First-principles data

CuHg2AlTe4 [I-42m, no. 121] was studied in r²SCAN+rVV10, where its volume equals 30.6 Å^3/atom. Within DFT-r2SCAN, Nb5W3 [Cmmm, no. 65] is found to have a volume of 17.1 Å^3/atom. Within DFT-r2SCAN, Cs6Ge2O7 [P21/c, no. 14] is found to have a volume of 23.4 Å^3/atom. VSe [Fm-3m] (no spin) was studied in DFT-r2SCAN, where its volume equals 16.5 Å^3/atom. Measurements on VSe (P63/mmc) find a volume of 16.59 Å³/atom (diffraction).